Calculated properties

We ran CHGNet 0.3.0 (machine-learned potential) on monoclinic AlGaB4N6 in Pm (-3% biaxial strain in the (001) plane, other dimensions held) and found that its energy relative to the unstrained cell is 25.70 meV/atom and its mean in-plane stress, positive in tension is -17.91 GPa.

When CoCu3 in Cmmm (+3% biaxial strain in the (001) plane) is calculated with PBEsol, the largest spin moment on one atom is 1.393 μB, the energy relative to the unstrained cell is 19.36 meV/atom and the mean in-plane stress, positive in tension is 9.182 GPa.

When monoclinic BaPbSn2S4 in C2/m (+1% biaxial strain in the (010) plane) is calculated with PBEsol, the energy relative to the unstrained cell is 1.241 meV/atom and the mean in-plane stress, positive in tension is 0.766 GPa.

We ran LDA on rhombohedral Li2BiNbO6 in R-3 and found that its hole mass (harmonic mean over directions) is 2.170 m_e.

When tetragonal Al2PAs in P-4m2 is calculated with PBE+D3 (remark: doubtful: it includes the strain energy of another functional's geometry), the energy relative to the P3m1 structure is -2.26 meV/atom.

We ran LDA on 1T-HfSe2 and found that its volume is 23.4 Å³/atom.

When hexagonal PdSe in P63mc is calculated with PBEsol, the volume is 21.3 Å³/atom. When PdSe (P42/mbc) is measured, the volume is 19.50 Å³/atom (153 K, diffraction).

When zinc-blende CdTe (+1% uniaxial strain along [111], other dimensions held) is calculated with PBE, the energy relative to the unstrained cell is 0.680 meV/atom and the uniaxial stress, positive in tension is 0.581 GPa.

We ran PBEsol on orthorhombic AuCuSn2 in Imm2 (-1% uniaxial strain along [010]) and found that its longest distance from Cu to its first shell of neighbours is 2.834 Å and its mean transverse strain is 0.286 %.

When hexagonal ZnS in P63/mmc is calculated with MACE-MPA-0 (machine-learned potential), the energy relative to the R3m structure is 318.5 meV/atom.

We ran PBE on Sn7C3Ge4 in R3m and found that its density is 5.770 g/cm³, its mean distance to the nearest neighbour is 2.409 Å, its lattice constant a is 4.041 Å, its lattice constant c is 70.67 Å and its mean distance from the Sn site to its first shell of neighbours is 2.498 Å.

We ran HSE06@PBE on Nb2O5 in Pmmn and found that its computed smallest direct gap is 5.062 eV. In experiments on Nb2O5 (orthorhombic T-phase, Pbam), the band gap is 3.42 eV (powder, UV-vis spectroscopy).